Computed values

| Crystal | Space group | Case | Functional | Remark | Result | measured |
|---|---|---|---|---|---|---|
| cubic NbN | Fm-3m | - | optB88-vdW | - | cell volume per atom 10.9 Å3/atom | volume 10.57 Å³/atom (diffraction) |
| monoclinic V2In2O3S3 | C2 | collinear AFM, moments changing sign from one (010) plane to the next | PBE+U | - | magnetic moment per atom 0.00 μB/atom | - |
| Ru | - | at 6 gigapascals | SevenNet-0 (machine-learned potential) | - | cell volume per atom 13.7 Å3/atom | Ru (P63/mmc) at ambient pressure: volume 13.57 Å³/atom (diffraction) |
| orthorhombic MoNb | Cmmm | (100)-plane biaxial strain: +1.5% | DFT-r2SCAN | without LO-TO splitting | highest phonon wavenumber at q = 0 (without LO–TO splitting) 233 cm-1 | - |
| L12 AuCu3 | Pm-3m | - | MACE-MPA-0 (machine-learned potential) | - | cell volume per atom 13.6 Å3/atom | volume 13.08 Å³/atom (diffraction) |
| rhombohedral AlGa2InS6 | R3 | - | DFT-PBEsol | - | ρ 4.214 g/cm3; nearest-neighbor distance averaged over all atoms 2.403 Å; unit-cell edge length a 6.216 Å; cell parameter along the c axis 16.73 Å; average distance from the S site to its 4 nearest neighbors 2.489 Å | - |
| ZrTaB2 | P4/mmm | - | DFT-r2SCAN | - | cell volume per atom 13.2 Å3/atom | - |
| In2BSbAs2 | Imm2 | - | DFT-PBEsol | - | bulk modulus B 64 GPa | - |
| hexagonal close-packed Sr | - | - | DFT-PBEsol | - | bulk resistivity × MFP, basal plane 41.62 10⁻¹⁶ Ω m²; ρλ product along [001] 19.91 10⁻¹⁶ Ω m² | - |
| triclinic Zn2Mg2S3Se | P1 | P1-ordered, unlike-pair fraction 50% | LAK | doubtful: it includes the strain energy of another functional's geometry | relative energy vs. the Cm ordering with 58% heteroatomic pairs 11.58 meV per atom | - |
| monoclinic Zr3Hf3Ge2O16 | C2 | - | MACE-MPA-0+D3(BJ) (machine-learned potential) | - | bulk modulus B 213 GPa | - |
| cubic ZrPbO3 | Pm-3m | - | HSE06@PBE | - | computed band gap 3.50 eV | - |
| hexagonal PbTaS2 | P6_3/mmc | - | DFT-r2SCAN | doubtful | D(E) averaged from about 0.2 eV below to about 0.2 eV above EF 0.357 states/eV per atom | - |
| In2AlPAs2 | Cm | +1.6% uniaxial strain along [010] | PBE+D3(BJ) | - | computed band gap 0.86 eV | - |
| AlB5N6 | P-62m | +3% uniaxial strain along [1-100], other dimensions held | DFT-r2SCAN | - | hole effective mass (harmonic mean over directions) 1.119 m_0 | - |
| V2MoO6 | P21/c | - | PBE+U | - | largest local spin magnetic moment μ_spin 1.830 Bohr magnetons | - |